According to PET-OMAD-S (machine-learned potential), Ba2HfZrS6 (P2_1/c) has a volume of 24.1 Å³/atom. According to MACE-MPA-0 (machine-learned potential), hexagonal GeO2 has a volume of 14.4 Å³/atom. Experiment gives it a volume of 13.53 Å³/atom (diffraction). According to MACE-MPA-0 (machine-learned potential), Ti2GeO6 (C222) has a volume of 19.2 Å³/atom. At the MACE-MPA-0 (machine-learned potential) level, Hf2Ta3 (C2/m) shows a volume of 19.9 Å³/atom.